compound, space group, system, functional, remark, result, experiment
Hf3TiPd2, P4mm, -, HSE06 hybrid DFT, -, frequency of the lowest Γ-point optical mode (negative values denote imaginary frequencies) 57.87 cm⁻¹, -
MoVSe2Te2, P3m1, -, rVV10, -, atomic volume 23.8 Å3/atom, -
VNb3CN3, P3m1, -, DFT-LDA, -, density of states N(E) averaged over approximately EF ± 0.2 eV 0.419 states/eV per atom, -
CuInSn, P4/nmm, -, PET-OMat-S (machine-learned potential), -, Debye temperature from elastic constants 192.5 K, -
Sc3In3Al2N8, P2/m, -, r2SCAN meta-GGA, -, atomic volume 11.1 Å3/atom, -
LiS2, P21/c, -, HSE06 hybrid DFT, -, frequency of the lowest Γ-point optical mode (negative values denote imaginary frequencies) -128.4 cm⁻¹, -
D022 NbAl3, I4/mmm, "-2.4% biaxial strain in the (110) plane, other dimensions held", optB88-vdW, without LO-TO splitting, maximum zone-center phonon frequency (no LO-TO splitting) 375 cm⁻¹, -
PO2, C2, -, HSE06+D3(BJ), -, calculated VBM–CBM gap 4.81 eV, -
YHfGe, P4/nmm, -, vdW-DF3-opt2, -, atomic volume 22.3 Å3/atom, -
Pb3Ta2O8, R-3m, on the lattice of Ba3Ta2O8, HSE06 hybrid DFT, -, calculated VBM–CBM gap 4.33 eV, -
TaNb2C2, Immm, -, DFT (PBEsol), -, frequency of the lowest Γ-point optical mode (negative values denote imaginary frequencies) 158.2 cm⁻¹; dimensionless electron–phonon coupling λel-ph 0.287; electron mean free path (EMFP) at 300 K 9.772 nm, -
LiTlSSe, I212121, -, MACE-MPA-0 (machine-learned potential), -, Hill shear modulus 12.94 GPa; VRH Young's modulus 33.51 GPa; Poisson's ratio νH in the Hill approximation 0.295; polycrystalline longitudinal sound velocity 2.958 km s⁻¹; transverse wave speed cT in a polycrystalline solid 1.594 km s⁻¹; Debye temperature from elastic constants 178.2 K, -
Cs2GeSeTe, P21/m, -, DFT (PBEsol), -, frequency of the lowest Γ-point optical mode (negative values denote imaginary frequencies) 24.07 cm⁻¹, -
In4GaP3Sb2, R3m, +1.6% biaxial strain in the (11-20) plane, PET-OMAD-S (machine-learned potential), -, atomic volume 28.2 Å3/atom, -
RbPbTlBr6, P312, -, DFT-LDA, doubtful, directionally averaged hole effective mass (harmonic mean) 4.423 mₑ, -
NaLiTa2S4, P-3m1, -1% biaxial strain in the (0001) plane, HSE06 hybrid DFT, without LO-TO splitting, maximum zone-center phonon frequency (no LO-TO splitting) 438 cm⁻¹, -
MnNi5, Cmmm, -, HSEsol, -, atomic volume 11.0 Å3/atom, -
BeZn2, I4/mmm, -, r2SCAN meta-GGA, -, atomic volume 12.2 Å3/atom, -
Ti4N3, I4/mmm, -, DFT (PBEsol), -, calculated VBM–CBM gap 0.00 eV, -
TiWRhGa, Imm2, -, r2SCAN+D3(BJ), -, calculated VBM–CBM gap 0.00 eV, -
NaGdSe2, R-3m, -2.4% biaxial strain in the (0001) plane, PBEsol0, -, atomic volume 24.7 Å3/atom, -
MgHg3S2Se2, R3m, -, MACE-MPA-0 (machine-learned potential), -, compression modulus 44 GPa, -
RbKSe6At2, R3, -, PET-MAD-S 1.6 (machine-learned potential), -, atomic volume 46.2 Å3/atom, -
SnPb2O6, C2/m, -, HSE06 hybrid DFT, -, directionally averaged hole effective mass (harmonic mean) 2.464 mₑ; Hill shear modulus 40.37 GPa; VRH Young's modulus 107.8 GPa; highest Γ-point phonon frequency of the simulation cell 717.3 cm⁻¹; excess enthalpy over a mechanical mixture of C2/m PbO2 and C2/m SnO2 5.017 meV/atom; Poisson's ratio νH in the Hill approximation 0.336, -
CsTaTeO6, P312, -, AK13, -, directionally averaged hole effective mass (harmonic mean) 2.817 mₑ, -
cubic perovskite cesium magnesium chloride, -, -, PET-OMAD-S (machine-learned potential), without LO-TO splitting, maximum zone-center phonon frequency (no LO-TO splitting) 248 cm⁻¹, -
Hf2ZrIr6Pt3, C2/m, -0.75% biaxial strain in the (001) plane, MS-B86bl, -, atomic volume 15.1 Å3/atom, -
K2Li2ThS4, C2/m, -, r2SCAN meta-GGA, doubtful, average electron effective mass 1.00 mₑ, -
barium metatantalate, P4/mmm, -, SevenNet-l3i5 (machine-learned potential), -, atomic volume 14.5 Å3/atom, -
Ac2Lu2Te5S, Cm, -1.6% biaxial strain in the (010) plane, r2SCAN meta-GGA, -, atomic volume 32.3 Å3/atom, -
Ba4FeCoO6, C2/m, -, r2SCAN meta-GGA, -, formation enthalpy -2.34 eV per atom, -
LiO, P42/mnm, -, r2SCAN+D3(BJ)-ATM, -, atomic volume 9.4 Å3/atom, LiO (P63/mmc): volume 8.37 Å³/atom (diffraction)